(11-20)-oriented trigonal ordered Mg0.5Zn0.5O surface in #156, 9.8 Å thin film by r²SCAN+rVV10 -> electron affinity 3.32 eV
(0001)-oriented ilmenite-type CdSnO3 surface, 5.0 Å thin film by vdW-DF2 -> electron affinity 4.42 eV
orthorhombic SnSe in #62, two-dimensional crystal, thickness of 3 layers by RPBE+SOC -> ionization potential 4.24 eV [experimental value: SnSe (orthorhombic (GeS-type, Pnma)): ionisation energy 4.92 eV ((100) face, XPS secondary cut-off)]
(11-20)-oriented rhombohedral Al4P2AsSb surface in #160, 6.0 Å thin film by PBE+D3(BJ) -> ionization potential 5.15 eV
monoclinic Ga4Al2SbAs5 in #8 by optB88-vdW (remark: doubtful: it includes the strain energy of another functional's geometry) -> formation energy -0.37 eV/atom
monoclinic InPdAu3Sn3 in #6, Sb_Sn (next to 3 Au, 2 Pd and 2 Sn), dopant: Sb, 16.7% by DFT-LDA -> density of states within about 0.4 eV of the Fermi level 0.377 states/eV per atom
InGaSe2, Si substituting for Ga in a sheet, 1 in 9 by DFT (PBEsol) (remark: doubtful) -> work function 4.03 eV
tetragonal FePtNi6 in #123, Au_Ni (next to 8 Ni and 4 Pt), dopant: Au, 16.7% by DFT (PBEsol) -> density of states within about 0.4 eV of the Fermi level 1.105 states/eV per atom, spin polarisation near the Fermi level -44.58 %, net spin moment of the cell 5.936 μB, largest spin moment on one atom 2.833 μB
rhombohedral TaVMoWO11 in #160 by PBE+D3(BJ) -> volume 14.9 Å³/atom
θ-Al2O3 in C2/m, (100) surface, 11.6 Å film by HSE06@PBE -> calculated smallest direct gap 6.227 eV [experimental value: bulk Al2O3 (α, R-3c): band gap 8.8 eV (direct)]
(11-20)-oriented trigonal ordered Ga0.5Al0.5Sb surface in #156, 4.3 Å thin film by SevenNet-0+D3(BJ) (machine-learned potential) -> surface energy 0.52 J/m2
monoclinic SiGeN2O in #4 by HSE06@PBE -> calculated smallest direct gap 5.650 eV
Li3BiS3 in R3c, Pb substituting for Bi, 25% Pb by HSEsol -> calculated widest gap near the Fermi level 2.400 eV, calculated gap between filled and empty levels 0.427 eV, net spin moment of the cell 0.996 μB, largest spin moment on one atom 0.192 μB
trigonal Al6Sb2PAs3 in #157 by DFT (PBEsol) -> volume 24.4 Å³/atom
orthorhombic ordered NiGe0.5Si0.5 in #26 by SevenNet-0 (machine-learned potential) (remark: without LO-TO splitting) -> highest zone-center phonon 336 cm-1
(110)-oriented orthorhombic FePt2Ni surface in #47, 8.6 Å thin film by DFT (PBEsol) -> mean distance to the nearest neighbour 2.582 Å, distance between the film's outermost nuclei 6.421 Å, shortest distance between two atoms 2.563 Å